When orthorhombic potassium perchlorate is calculated with HSE06+D3, the cell volume per atom is 14.7 Å³/atom. In experiments on it, the volume is 14.80 Å³/atom (120 K, diffraction).

When C15 MgCu<sub>2</sub> is calculated with PET-OMat (a learned potential that was trained on PBE), at its own relaxed structure and not DFT's, the cell volume per atom is 14.4 Å³/atom. Experimentally, it has a volume of 14.42 Å³/atom (diffraction).

We ran RPBE on AlVTe<sub>2</sub>O<sub>8</sub> (P2<sub>1</sub>/c) (remark: it relaxed far from the starting structure) and found that its cell volume per atom is 16.6 Å³/atom. Experiment gives it a volume of 13.05 Å³/atom (298 K, diffraction).

We ran B3LYP on tantalum nickel sulfide (Ta<sub>2</sub>NiS<sub>5</sub>) (Cmcm) (remark: it relaxed far from the starting structure) and found that its cell volume per atom is 36.1 Å³/atom.

We ran BEEF-vdW on Bi<sub>2</sub>Hg<sub>3</sub>S<sub>2</sub>Cl<sub>8</sub> (C2/m) and found that its cell volume per atom is 29.4 Å³/atom. Measurements on it find a volume of 26.40 Å³/atom (293 K, diffraction).

When C54 titanium disilicide is calculated with r2SCAN+D3, the cell volume per atom is 13.7 Å³/atom. As measured, TiSi2 (Fddd) has a volume of 14.14 Å³/atom (diffraction).

We ran GGA-PBE on BaLa2In2Se7 (Pbam) and found that its cell volume per atom is 28.4 Å³/atom.

When triclinic thallium antimony sulfide is calculated with r2SCAN+D4, the cell volume per atom is 27.5 Å³/atom. Measurements on it find a volume of 26.66 Å³/atom (diffraction).

When LuNiC<sub>2</sub> (Amm2) is calculated with PBE+D3, the cell volume per atom is 11.3 Å³/atom.

We ran HSEsol on rhombohedral antimony triiodide (R-3) and found that its cell volume per atom is 41.7 Å³/atom. Experimentally, it has a volume of 42.20 Å³/atom (diffraction).

When Nb<sub>5</sub>Ga<sub>3</sub> (I4/mcm) is calculated with B3LYP, the cell volume per atom is 17.3 Å³/atom. When Nb5Ga3 (I4/mcm) is measured, the volume is 16.78 Å³/atom (diffraction).

We ran GGA-PBE on hexagonal rhenium diboride (P6<sub>3</sub>/mmc) and found that its cell volume per atom is 9.2 Å³/atom. As measured, it has a volume of 9.08 Å³/atom (diffraction).